First-principles data

Task: estimate the GFN1-xTB (tight binding) result for Ga4AlP4As [Imm2].
Answer: shear modulus (VRH average) 37.03 GPa, VRH Young's modulus 93.70 GPa, Poisson's ratio (Voigt–Reuss–Hill average) 0.265, Vickers hardness HV from an empirical formula 5.591 GPa, longitudinal acoustic velocity (polycrystalline average) 5.576 km s⁻¹ and transverse elastic wave velocity in the polycrystal 3.152 km s⁻¹

Task: estimate the HSE06 result for zircon-type YVO4 (shear strain of +3% between the [001] and [100] directions).
Answer: mean NN distance 1.794 Å, shortest center-to-vertex distance in the Y coordination polyhedron 2.299 Å and d_max from Y to its first coordination shell 2.461 Å

Q: What does mTASK give for Ag2Ga2STe3 [C2]?
A: The electron effective mass is 0.14 m_0.

Task: estimate the PBEsol result for Mg2ZrIn [P4/mmm].
Answer: ΘD (elastic) 366.7 K

Q: What does rVV10 give for tetragonal CHN [I4mm] (pressure: 3 GPa)?
A: The min. optical phonon freq. at Γ (imag. as negative) is 277.3 cm⁻¹.

Task: estimate the PBEsol result for CuRh2Al4 [Cmmm].
Answer: ΘD (elastic) 468.4 K

Q: What does MEAM (force field) give for V3Ni2 [I4/mmm] (+2% [001] uniaxial strain)?
A: The volume is 12.7 Å³ per atom.

Task: estimate the HSEsol+SOC result for La2NiZnC [P4/mmm].
Answer: calculated electronic band gap 0.00 eV

Task: estimate the vdW-DF3-opt1 result for Ta3Sn [Pm-3n] (-1.2% biaxial strain in the (001) plane).
Answer: N(E) within ~0.2 eV of EF 1.181 states/eV per atom, E_strained − E_unstrained 4.636 meV per atom and average in-plane stress (σxx + σyy)/2 (tensile > 0) -3.925 GPa

Task: estimate the r²SCAN result for CsK2ScP2O8 [P-3m1] (+1.2% uniaxial strain along [11-20]) (remark: without LO-TO splitting).
Answer: highest Γ-point phonon frequency 1160 cm⁻¹

Task: estimate the HSE06 result for Mg2SnS3O [Cm].
Answer: transverse elastic wave velocity in the polycrystal 2.539 km s⁻¹ and ΘD (elastic) 305.0 K

Q: What does PBEsol give for Ta6GeSi2 [P-62m]?
A: The N(E) within ~0.2 eV of EF is 0.858 states/eV per atom.

Q: What does PET-OMat-S (machine-learned potential) give for GaB4P5 [R3m]?
A: The min. optical phonon freq. at Γ (imag. as negative) is 90.74 cm⁻¹.

Q: What does r²SCAN give for MgHgTe2 [P-4m2] (on the lattice of CdHgTe2)?
A: The mean NN distance is 2.831 Å and the mean distance d_avg of the 4 nearest atoms from the Mg site is 2.818 Å.

Q: What does MACE-MPA-0 (machine-learned potential) give for Cd4SnGeO8 [C2/m]?
A: The min. optical phonon freq. at Γ (imag. as negative) is 67.73 cm⁻¹.

Task: estimate the r2SCAN+D3(BJ) result for InBi [P4/nmm].
Answer: N(E) within ~0.2 eV of EF 0.221 states/eV per atom and average vF 6.451 10⁵ m/s

Q: What does SevenNet-l3i5 (machine-learned potential) give for Mg4ZnSe5 [I-4m2]?
A: The min. optical phonon freq. at Γ (imag. as negative) is 48.74 cm⁻¹.

Q: What does r²SCAN give for Co3NiAl4 [Im-3m]?
A: The N(E) within ~0.2 eV of EF is 0.355 states/eV per atom, the spin polarization P close to the Fermi level is 46.55 % and the max. atomic spin moment ms is 0.650 Bohr magnetons.

Q: What does PBE0 give for AgAlSe2 [P3m1]?
A: The calculated electronic band gap is 2.56 eV.
Experiment gives AgAlSe2 (I-42d) a band gap of 2.55 eV.

Q: What does HSE06 give for Ga2Te3 [Cc]?
A: The largest normal-mode wavenumber at the simulation cell's Brillouin-zone center is 236.2 cm⁻¹.

Q: What does PBEsol give for delafossite CuScO2 [R-3m]?
A: The volume is 12.8 Å³ per atom.
Experimentally, it has a volume of 12.75 Å³/atom (diffraction).

Task: estimate the PBEsol result for YSi2NbO8 [I-4m2].
Answer: low-frequency dielectric constant 14.0

Q: What does RS-DDH give for Ca2PtSe [P4/mmm] (on the lattice of Ba2PtSe)?
A: The calculated direct gap Eg,dir is 1.486 eV.

Q: What does HSE06 give for Hf4AuSnN2 [P-6m2] (remark: doubtful: it includes the strain energy of another functional's geometry)?
A: The formation energy from the elements is -1.10 eV atom⁻¹.

Q: What does r2SCAN-L give for AgTi4 [I4/mmm] (shear strain of +4.5% between the [100] and [001] directions)?
A: The N(E) within ~0.2 eV of EF is 1.286 states/eV per atom, the E_strained − E_unstrained is 7.421 meV per atom and the shear component of the stress tensor is 3.161 GPa.

Task: estimate the r²SCAN result for CdS [R3m].
Answer: calculated direct gap Eg,dir 1.601 eV
Measurements on CdS (P63mc) find a band gap of 2.4 eV (295 K).

Task: estimate the GFN1-xTB (tight binding) result for In2Ga2N3As [Pmm2] (+2.4% biaxial strain in the (010) plane) (remark: without LO-TO splitting).
Answer: highest Γ-point phonon frequency 425 cm⁻¹

Task: estimate the PET-OMAD-S (machine-learned potential) result for SrCaAsI [R3m].
Answer: min. optical phonon freq. at Γ (imag. as negative) 62.58 cm⁻¹, direction-averaged lattice contribution to the thermal conductivity at 300 K 1.500 W/m·K, lattice contribution to the thermal conductivity normal to the c axis at 300 K 1.742 W/m·K, lattice thermal conductivity κL along c at 300 K 1.016 W/m·K and isotropic average of the lattice thermal conductivity tensor at 300 K in the absence of isotopic disorder 1.504 W/m·K

Task: estimate the r2SCAN+rVV10 result for CoGa2Se4 [I-42m] (biaxial ε∥ = +0.75%, (001) plane).
Answer: total magnetic moment per atom 0.00 μ_B/atom

Task: estimate the r²SCAN result for CdZrNi2 [P4/mmm].
Answer: N(E) within ~0.2 eV of EF 0.660 states/eV per atom, average vF 4.188 10⁵ m/s, orientationally averaged unscreened plasma frequency 4.919 eV, unscreened plasma energy in the basal plane 4.914 eV, intraband plasma frequency ωp (E ∥ c) 4.930 eV and ρ0λ averaged over transport directions 10.07 10⁻¹⁶ Ω m²

Q: What does HSE12 give for YZr3 [P4/mmm]?
A: The volume is 25.9 Å³ per atom.

Task: estimate the HSE06 result for PbMg4Te3Se2 [C2/m].
Answer: volume 25.5 Å³ per atom